As4 Be1 Ge1 Mg1 Pb1 (space group #5) was studied in hybrid DFT (HSE06), where its volume equals 24 Å³/atom.

Be8 Hf1 Zr3 (space group #69) was studied in PBEsol+SOC, where its volume equals 13 Å³/atom.

Within DFT (LDA), N (nitrogen) (space group #194) is found to have a volume of 18 Å³/atom.

C1 Ge6 Si5 (space group #6) (at a pressure of 3 GPa) was studied in GFN1-xTB (tight binding), where its volume equals 21 Å³/atom.

Within HSE12, Cd1 Mg1 Si4 Y6 (space group #123) is found to have a volume of 23 Å³/atom.

Within DFT (r2SCAN), Au1 Hf4 Pt3 (space group #6) is found to have a volume of 19 Å³/atom.

Within DFT (PBEsol), Al3 Cu2 Hf3 Ir1 (space group #189) (at a pressure of 12 GPa) is found to have a volume of 15 Å³/atom.

Experimentally, SnCl2 (Pnma) has a volume of 26.49 Å³/atom (diffraction). PbCl2-type stannous chloride (Pnma starting geometry) was studied in r2SCAN+rVV10, where its volume equals 26 Å³/atom.

Within PET-OMat-S (machine-learned potential), Ge1 Li1 Pd1 Sc1 (space group #129) is found to have a volume of 17 Å³/atom.

Within DFT (PBEsol), Ba4 Bi2 S1 (space group #139) (at a pressure of 1.5 GPa) is found to have a volume of 41 Å³/atom.

Within DFT (PBEsol), Co1 Ti1 (space group #62) is found to have a volume of 13 Å³/atom.

When unstrained C (Fd-3m) is measured, the volume is 5.67 Å³/atom (323 K, diffraction). Within DFT (r2SCAN), C (space group C2/m) (-1% uniaxial strain along [100]) is found to have a volume of 6 Å³/atom.

Au2 Co1 Ni3 Si6 (space group #99) was studied in vdW-DF2, where its volume equals 15 Å³/atom.

As measured, ZnSe (F-43m) has a volume of 22.76 Å³/atom (diffraction). Within hybrid DFT (HSE06), zinc-blende ZnSe (space group F-43m) is found to have a volume of 23 Å³/atom.

Ba2 O5 W1 (space group #62) (under biaxial strain of +0.5% in the (001) plane) was studied in PET-OMAD-S (machine-learned potential), where its volume equals 15 Å³/atom.

Au2 Cu3 In2 Ni1 (space group #38) was studied in DFT (PBEsol), where its volume equals 15 Å³/atom.